First-principles data

Crystal	Symmetry	System	Theory	Remark	Result	measured
LiCdSb	P63mc	-	r²SCAN	-	theoretical electronic band gap 0.51 eV	-
Rb2Sb2Te5	P-1, No. 2	-	HSE	-	theoretical direct gap E_g^dir 1.03 eV	-
SrAg2SiS4	I222	-	r²SCAN+rVV10	-	cell volume per atom 21.6 Å³/atom	-
Mn3FeGe2	Amm2, No. 38	double counting: fixed, bands: r2scan, kelvin: 600	r²SCAN+DMFT at 600 K with a fixed double counting, paramagnetic	-	energy gap from paramagnetic DMFT 0.0 eV; long-time local moment from DMFT 3.15 μB; instantaneous on-site magnetic moment m_inst (DMFT) 3.397 μB	-
Nb2TeSe2	P21/m, No. 11	-	r²SCAN	-	density 7.01 g/cm3; formation energy ΔE_cp relative to the most competing phases 11 meV atom⁻¹; cohesive energy per atom 4.91 eV atom⁻¹; N(E_F) 0.48 per eV per atom	-
(100) Li2GeN2 surface	P21/c, No. 14	-	r²SCAN	-	E_vac − E_VBM 4.16 eV	-
orthorhombic SiSe2	-	-	r²SCAN+rVV10	-	theoretical electronic band gap 2.01 eV	SiSe2 (phase not stated): band gap = 2.4 eV
La3Ge	P42/n	(201) surface	GGA-PBEsol	-	E_surf 0.96 J/m2	-
(001) ordered Mg0.5Zn0.5S surface	P-4m2, No. 115	-	r²SCAN	-	E_surf 0.73 J/m2	-
In2AlAsS3	Cm, No. 8	-	AFQMC on cohesion (with the RPA's size correction)	-	auxiliary-field QMC cohesive energy E_coh 3.702 eV atom⁻¹; correlation share of E_coh 41 %	-
(001) ThOTe surface	P4/nmm, No. 129	-	r²SCAN	-	E_surf 0.06 J/m2	-
FeNiP	P-62m, No. 189	-	r²SCAN	-	maximum magnetic moment on an individual atom 2.63 μB; saturation magnetisation μ_0M_s 0.00 T; absolute DOS spin polarization at E_F 0.00 %; E(lowest non-FM order) − E(FM) -65 meV per magnetic atom	-
Ti4WBi2	I4/mcm, No. 140	-	r²SCAN	the magnetic order is undecided	total magnetic moment per atom 0.00 μ_B/atom	-
rhombohedral CdSnO3	-	-	AFQMC on cohesion (with the RPA's size correction)	-	auxiliary-field QMC cohesive energy E_coh 4.234 eV atom⁻¹; correlation share of E_coh 47 %	-
LaNiAl6	P4/mmm, No. 123	-	r²SCAN+DMFT at 600 K with a fixed double counting, paramagnetic	-	energy gap from paramagnetic DMFT 0.0 eV; DMFT mass enhancement 1/Z 1.01; maximum single-axis long-lived local moment of the paramagnetic phase from DMFT 0.00 μB	-
chalcopyrite AgAlTe2	-	-	r²SCAN+rVV10	-	cell volume per atom 30.2 Å³/atom	volume = 29.31 Å³/atom (diffraction)
Ta4NiGa	P4/nbm	(102) surface, no spin	r²SCAN	-	E_surf 2.87 J/m2	-
(111) Fe2MoAl surface	Fm-3m, No. 225	-	r²SCAN	-	E_surf 2.65 J/m2	-
Mn5GeSi2	Amm2	-	r²SCAN	-	modulus of rigidity (G) 81 GPa; E-modulus 204 GPa	-
ScTiO	P4/nmm, No. 129	-	r²SCAN	-	maximum magnetic moment on an individual atom 0.59 μB; saturation magnetisation μ_0M_s 0.00 T; absolute DOS spin polarization at E_F 0.00 %; E(lowest non-FM order) − E(FM) -32 meV per magnetic atom	-
BiCu3Mn4O12	Im-3	(100) surface	r²SCAN	-	E_surf 1.28 J/m2	-
SrAlSiH	P3m1	(01-12) surface	r²SCAN	may be polar	E_surf 0.97 J/m2	-
Mg6Ge2Si	Immm, No. 71	-	r²SCAN	-	cell volume per atom 21.4 Å³/atom	-
(01-11) Y3ZnIn2 surface	P-3m1, No. 164	-	r²SCAN	-	E_surf 1.11 J/m2	-
LaAsTe	Pnma, No. 62	-	r²SCAN	-	theoretical electronic band gap 0.24 eV	-
Ca2PtSi2	C2/m, No. 12	-	r²SCAN+DMFT at 600 K with a fixed double counting	-	spectral weight on magnetic ions normalised to the total at the poorer edge of the DMFT energy gap, assigned 0 if there is no gap or a broad band sets it 0.00 %	-
Rh2O3	R-3c	(01-12) surface	r²SCAN	-	E_surf 1.59 J/m2	-
As2Te5	Fdd2	-	r²SCAN+rVV10	-	theoretical electronic band gap 0.97 eV	-
beta-KSiH3	-	-	r²SCAN	-	total magnetic moment per atom 0.00 μ_B/atom	-
(101) Sr3Bi2O6 surface	I4/mmm, No. 139	-	r²SCAN	perhaps lowered by a distortion	E_surf 0.03 J/m2	-
Na3LiS4	P-6m2	-	HSE	-	theoretical electronic band gap 2.22 eV	-
BaZn2O3	Cmc21, No. 36	-	HSE	-	theoretical direct gap E_g^dir 3.55 eV	-